Calculated properties

According to TM, Be₂Si₂Bi₃Sb [C2, #5] has a computed band gap of 0.25 eV. According to r2SCAN+rVV10, TiAg₂K₂Se₄ [C222, #21] has a mean electron mass of 0.86 electron masses. At the LDA level, spinel Ti₂MgO₄ (+1% biaxial strain in the (110) plane) shows a volume of 10.6 Å³ per atom. At the PBEsol level, VZrN₂ [Pmma, #51] (on the lattice of ZrTiN2) shows a computed band gap of 0.00 eV. According to HSE06, vanadium tetraphosphide (VP₄) [C2/c, #15] has a volume of 15.3 Å³ per atom. According to r2SCAN50, magnesium germanium nitride (MgGeN₂) [R3m, #160] has a computed band gap of 4.68 eV. In experiments on MgGeN2 (Pna21), the band gap is 4.28 eV (film, optical transmittance). At the PBEsol level, Hg₂ZnMgO₄ [P1̄, #2] shows a bulk modulus of 96 GPa. At the r2SCAN0 level, PtTiCa₂O₆ [I4/m, #87] shows a volume of 11.2 Å³ per atom. According to HSE06, Au₂IrMg₃ [P4/mmm, #123] has an energy of formation of -0.53 eV per atom. At the PBEsol level, Ga₅N₂AsSb₂ [Cm, #8] shows a volume of 19.2 Å³ per atom. At the WC level, PbLiAs [P4/nmm, #129] shows a computed band gap of 0.00 eV. At the HSE06 level, Ca₂LiNSe [P4/mmm, #123] (on the lattice of LiCa2NTe) shows a computed band gap of 1.89 eV. According to r2SCAN, InGa4N3As2 [R3m] (remark: without LO-TO splitting) has a top optical phonon of 629 cm⁻¹. At the r2SCAN level, MoWSi4 [Cmmm] shows a density of 8.106 g/cm³, a mean distance to the nearest neighbour of 2.587 Å, a lattice constant a of 4.534 Å, a lattice constant b of 7.811 Å, a lattice constant c of 4.536 Å and a mean distance from the Si site to its 10 nearest neighbours of 2.614 Å. At the LDA level, BiAlSe [P2₁/m, #11] shows a volume of 27.9 Å³ per atom. At the PBEsol level, Pd₂AuNi₅ [Cmmm, #65] shows an energy of formation of 0.07 eV per atom. At the r2SCAN+D4 level, Hg₄MgSTe₄ [I4̄m2, #119] (-0.75% biaxial strain in the (001) plane) shows an energy relative to the unstrained cell of 0.441 meV/atom and a mean in-plane stress, positive in tension of -0.290 GPa. At the LDA level, Cu₄PtRh [P4/mmm, #123] shows a density of states within about 0.2 eV of the Fermi level of 0.776 states/eV per atom. According to PBEsol, gamma''-Ni₃Nb [I4/mmm, #139] (+2% uniaxial strain along [001]) has a density of states within about 0.2 eV of the Fermi level of 0.418 states/eV per atom, a mean Fermi velocity of 4.024 10⁵ m/s, an energy relative to the unstrained cell of 3.292 meV/atom and a uniaxial stress, positive in tension of 4.509 GPa. At the PBEsol level, AuAgIr₂Lu₄C₂ [I4/mmm, #139] (+1.12% shear strain between [100] and [001]) (remark: without LO-TO splitting) shows a top optical phonon of 1006 cm⁻¹. At the PET-OMat-S+D3(BJ) (machine-learned potential) level, InAl4Sb5 [Cm] shows a shear modulus (Hill average) of 25.52 GPa, a Young's modulus (Hill average) of 65.66 GPa, a Poisson's ratio (Hill average) of 0.286, a Vickers hardness (empirical estimate) of 3.854 GPa, a longitudinal speed of sound in a polycrystal of 4.317 km/s and a transverse speed of sound in a polycrystal of 2.362 km/s. According to HSE06, KNaMg2Ge4O10F2 [C2/m] (remark: doubtful) has a hole mass (harmonic mean over directions) of 3.623 m_e. According to r2SCAN0, Ca₃BaS₄ [P4/mmm, #123] (at 2 GPa) has a volume of 25.1 Å³ per atom. At the LDA level, B2 CoFe [Pm-3m] (remark: without LO-TO splitting) shows a top optical phonon of 250 cm⁻¹. According to PBEsol, PbKCsF₆ [P3m1, #156] (remark: without LO-TO splitting) has a top optical phonon of 489 cm⁻¹. At the PET-OMat-S (machine-learned potential) level, ZnBeSi₂Sb₄ [I4̄, #82] shows a shear modulus (Hill average) of 34.89 GPa, a Young's modulus (Hill average) of 86.40 GPa, an elastic constant C11 of 87.47 GPa, an elastic constant C12 of 39.01 GPa, an elastic constant C13 of 38.25 GPa and an elastic constant C33 of 89.22 GPa. According to r2SCAN+rVV10, Ga₂Pd₂HfLa [P3̄m1, #164] has a computed band gap of 0.00 eV. At the AM05 level, CdZnS2 [R3m] (-2.4% uniaxial strain along [0001]) shows a volume of 21.7 Å³ per atom. According to HSE06, SnSi₃ [Cm, #8] (-1.5% biaxial strain in the (001) plane) has a computed band gap of 0.69 eV. According to r2SCAN, La₄S₄TeSe [C2/m, #12] has an energy of formation of -2.35 eV per atom. At the PET-MAD-S 1.6 (machine-learned potential) level, β-lutetium pyrosilicate (+1.5% biaxial strain in the (100) plane) shows a volume of 12.7 Å³ per atom. Experimentally, unstrained Lu2Si2O7 (C2/m) has a volume of 12.51 Å³/atom (293 K, diffraction). At the MACE-MPA-0 (machine-learned potential) level, Sc₂GeC [P6₃/mmc, #194] shows an energy of formation of -0.67 eV per atom.